Simulation summary

compound, symmetry, system, method, result, experiment
AsTe, Fm-3m, under biaxial strain of +1% in the (001) plane, LDA, "density of states within about 0.2 eV of the Fermi level 0.520 states/eV per atom; mean Fermi velocity 15.03 10⁵ m/s; energy relative to the unstrained cell 2.477 meV/atom; mean in-plane stress, positive in tension 1.708 GPa", -
LiNbNCl, P-6m2, +2.4% biaxial strain in the (0001) plane, r2SCAN+D3(BJ), "density of states within about 0.2 eV of the Fermi level 0.513 states/eV per atom; energy relative to the unstrained cell 16.58 meV/atom; mean in-plane stress, positive in tension 8.211 GPa", -
NiHgF3, Pm-3m, spins ferromagnetic, LDA, magnetic moment 0.37 μB/atom, -
CdHgS2, P3m1, under biaxial strain of -3.6% in the (10-10) plane, PBEsol, "energy relative to the unstrained cell 15.99 meV/atom; mean in-plane stress, positive in tension -2.695 GPa", -
InAlN2, R3m, -, HSE06@PBE, calculated band gap 1.79 eV, "Al0.5In0.5N (alloy, wurtzite, P63mc): optical gap = 2.56 eV (film, sputtered on sapphire, degenerate n-type 10^20-10^21 cm-3, Burstein-Moss shifted)"
K2NiF4-type distrontium ruthenate, -, under biaxial strain of -0.75% in the (001) plane, vdW-DF-cx, density of states within about 0.2 eV of the Fermi level 0.458 states/eV per atom, -
TiVO4, I-4m2, under biaxial strain of -2% in the (110) plane, LDA, density of states within about 0.2 eV of the Fermi level 0.527 states/eV per atom; spin polarisation near the Fermi level 86.90 %; largest spin moment on one atom 0.820 μB, -
Ba3SiO, Pm-3m, -, PBE, calculated band gap 0.00 eV, "Ba3SiO (orthorhombic inverse perovskite, Pnma): band gap = 0.62 eV (ceramic, 300 K, diffuse reflectance)"
rock salt zirconium nitride, Fm-3m, under biaxial strain of +4.5% in the (110) plane, PBEsol, lowest optical phonon at the zone centre (negative if imaginary) 379.6 cm⁻¹, -
Sn3Ge2, P4/mbm, -, PBE, density of states within about 0.2 eV of the Fermi level 0.492 states/eV per atom, -
La4Y2O9, C2/m, at 15 GPa, HSE06@PBE, calculated smallest direct gap 5.641 eV, -
TaNbAsP, Imm2, under biaxial strain of +1.6% in the (001) plane, PET-OMAD-S (machine-learned potential), volume 16.6 Å³/atom, -